Calculated properties

rVV10 predicts that orthorhombic Sn2SSe (Amm2, no. 38) (lattice parameters set to Pb2SSe values) has a calculated smallest direct gap of 0.758 eV.
PBE0@PBE gives monoclinic Ba2LaNbS6 (C2/m, no. 12) a calculated smallest direct gap of 2.538 eV.
DFT-PBE predicts that CdZnSe2 (P3m1) (+0.5% biaxial strain in the (0001) plane) has a calculated smallest direct gap of 0.650 eV. In the lab, unstrained CdZnSe2 (alloy, F-43m) shows a band gap of 2.1 eV (experimental value quoted from Adachi's 2009 compilation).
DFT-PBEsol gives MgZn2SeTe2 (Imm2) (-2.4% biaxial strain in the (001) plane, other dimensions held) a calculated smallest direct gap of 1.265 eV.
GW (G0W0@PBE) predicts that C40 chromium disilicide (4.5 GPa) has a calculated smallest direct gap of 0.680 eV. When CrSi2 (P6222) at ambient pressure is measured, the smallest direct gap is 0.67 eV (optical absorption).
r2SCAN+rVV10 gives monoclinic lead diselenite (PbSe2O5) (P2_1/c, no. 14) (ε_[010] = -1.5%, uniaxial) a calculated smallest direct gap of 3.632 eV.
GW (G0W0@PBE) predicts that trigonal In3AlN4 (P3m1, no. 156) has a calculated smallest direct gap of 0.702 eV.
HSE06@PBE gives triclinic SnGeSeS3 (P1, no. 1) a calculated smallest direct gap of 2.715 eV.
HSE06@PBE predicts that GaAl2P2Sb (Imm2) has a calculated smallest direct gap of 1.466 eV.
DFT (LDA) gives orthorhombic Ca3PSb (Pmm2, no. 25) a calculated smallest direct gap of 0.314 eV.
HSE06@PBE gives trigonal Hf4ZrSe10 (P-3m1, no. 164) (biaxially strained by +1.2% in the (0001) plane) a calculated smallest direct gap of 1.948 eV.
DFT-PBEsol predicts that rhombohedral Sc3GaN4 (R-3m, no. 166) has a calculated smallest direct gap of 1.479 eV.
PBE0@PBE predicts that a free-standing 2D crystal of SnPt2S2Te3Se (uniaxial strain εxx = -2.4%, x ∥ shortest lattice vector) has a calculated smallest direct gap of 2.417 eV.
PW91 gives rhombohedral Cd4S2SeTe (R3m, no. 160) (+2% (0001) biaxial strain, out-of-plane dimension fixed) (remark: doubtful: the gap is so narrow that the bands may be crossed or inverted) a calculated smallest direct gap of 0.048 eV.
HSE06@PBE gives trirutile-type magnesium ditantalate (ε_[001] = +3.6%, uniaxial) a calculated smallest direct gap of 4.848 eV. Experiment gives MgTa2O6 (P42/mnm) an optical gap of 4.28 eV (at an unstated temperature, from the absorption edge in transmission, on a single crystal).
HSE06@PBE predicts that monoclinic Zn2AsBr (P2, no. 3) (biaxially strained by +0.8% in the (001) plane) has a calculated smallest direct gap of 1.195 eV.
r2SCAN+D4 predicts that a free-standing 2D crystal of BePO3 has a calculated smallest direct gap of 4.397 eV.
DFT-PBE gives tetragonal Hf2SnSiO8 (I-4m2, no. 119) a calculated smallest direct gap of 3.688 eV.
GW (G0W0@PBE) predicts that Ga2AlP3 (P3m1) (+1% uniaxial strain along [0001]) has a calculated smallest direct gap of 2.707 eV.
GW (G0W0@PBE) predicts that cubic Al3InN4 (P-43m, no. 215) (4.5 GPa) has a calculated smallest direct gap of 3.878 eV.
GW (G0W0@PBE) gives orthorhombic BaPbHfZrO6 (Pmmm, no. 47) a calculated smallest direct gap of 4.433 eV.
DFT-PBEsol gives Mg2ZrGeO6 (Pmm2) a calculated smallest direct gap of 2.870 eV.
HSE06@PBE gives trigonal Ga8SeS7 (P3m1, no. 156) (1 GPa) a calculated smallest direct gap of 2.394 eV.
TASK predicts that BiSbSeTe2 (R3m) (at 6 GPa) has a calculated smallest direct gap of 0.163 eV.
DFT-PBE predicts that rhombohedral Cs2LiLuCl6 (R-3m, no. 166) has a calculated smallest direct gap of 5.181 eV.
GFN1-xTB (tight binding) gives trigonal GeSi5C6 (P3m1, no. 156) a calculated smallest direct gap of 3.001 eV.
HSE06@PBE gives tetragonal CsLiZnF4 (P4/mmm, no. 123) (4 GPa) a calculated smallest direct gap of 7.762 eV.
GW (G0W0@PBE) gives tetragonal scandium orthoniobate (ScNbO4) (P-4m2, no. 115) a calculated smallest direct gap of 3.255 eV. In the lab, ScNbO4 (P2/c) shows an optical gap of 4.8 eV (from a fit with excitons, not a Tauc plot, at room temperature, by diffuse reflectance, on a powder).
DFT-PBE gives monoclinic GaAlSe3 (C2/m, no. 12) (remark: doubtful: the gap is so narrow that the bands may be crossed or inverted) a calculated smallest direct gap of 0.147 eV.
HSEsol gives a sheet of CuI (-3% uniaxial strain in its plane, at right angles to a shortest lattice vector) a calculated smallest direct gap of 3.284 eV.
DFT-PBE predicts that YScInN3 (P3m1) has a calculated smallest direct gap of 2.037 eV.
hybrid DFT (HSE06) predicts that tetragonal CdHgBr4 (P-4m2, no. 115) (+2% (001) biaxial strain, out-of-plane dimension fixed) has a calculated smallest direct gap of 2.657 eV.